Calculated properties

With DFT-PBE, we obtain for TlPS3 [Immm] a cell volume per atom of 28 Å³/atom. As measured, it has a volume of 24.65 Å³/atom (diffraction).